DFT (LDA) run on Li2MgSi2O6 (R-3) finished: theoretical smallest valence-to-conduction band gap at the same k-point = 3.700 eV
DFT-PBE run on Ta2NbCN2 (Cm), Cm order with 44% unlike pairs finished: theoretical VBM–CBM gap = 0.00 eV
MACE-MPA-0 (machine-learned potential) run on FeCoNi2 (I-4m2, #119) finished: lowest Γ-point phonon frequency excluding acoustic modes (imaginary reported as negative) = 181.8 cm^-1
PET-OMAD-S (machine-learned potential) run on PdNb2Te6, nanosheet, -0.75% equibiaxial in-plane strain finished: E(ε) − E(0) = 0.781 meV/atom, avg. in-plane σ2D (tension > 0) = -0.433 N/m
DFT-PBEsol run on ordered Sn0.25Si0.75C (P3m1, #156), under biaxial strain of +3% in the (0001) plane finished: E(ε) − E(0) = 29.82 meV/atom, ⟨σ∥⟩ (tension positive) = 12.88 GPa
DFT-r2SCAN run on W2MoS9 (Cmmm, #65), pressurized to 2 GPa finished: theoretical VBM–CBM gap = 0.00 eV
PET-OMAD-S (machine-learned potential) run on α-silicon nitride (P31c, #159) finished: enthalpy of formation = -1.26 eV/atom; vs experimental value: formation enthalpy -828.7 kJ/mol (powder, 298.15 K, fluorine combustion calorimetry)
DFT-PBEsol run on ordered Ge0.25Si0.75 (P-4m2, #115), under biaxial strain of +1.5% in the (100) plane finished: E(ε) − E(0) = 5.574 meV/atom, ⟨σ∥⟩ (tension positive) = 2.830 GPa
WC run on Pt (platinum) finished: cell volume per atom = 15.1 Å3/atom; vs experimental value: volume 15.09 Å³/atom (diffraction)
DFT-PBEsol run on hexagonal close-packed lanthanum finished: electronic density of states near the Fermi level (within about 0.2 eV) = 1.834 states/eV per atom, average vF = 3.391 10⁵ m/s
SCAN run on cubic double perovskite strontium nickel tungstate finished: net magnetization = 0.20 μB per atom
DFT-PBEsol run on ordered AlP0.5As0.5 (Cc, #9) finished: theoretical VBM–CBM gap = 1.33 eV
DFT-PBE run on Cd3Zn3S4Se2 (P3m1, #156), under biaxial strain of -1% in the (0001) plane finished: a = 4.033 angstrom, c-axis lattice parameter = 20.35 angstrom, crystal density = 4.747 g cm⁻³, average nearest-neighbor distance ⟨dNN⟩ = 2.446 angstrom, minimum distance from Zn to its nearest neighbors = 2.346 angstrom, longest Zn bond length in the first coordination shell = 2.482 angstrom
PET-OMat-S (machine-learned potential) run on Ti2BSn (P6_3/mmc, #194) finished: lowest Γ-point phonon frequency excluding acoustic modes (imaginary reported as negative) = 66.85 cm^-1
DFT-PBEsol run on Cd4SSeTe2 (P-42m, #111) finished: enthalpy of formation = -0.46 eV/atom
PBE0@PBE run on NbO2Br (niobium dioxide bromide) (P4/mmm, #123) finished: theoretical smallest valence-to-conduction band gap at the same k-point = 3.639 eV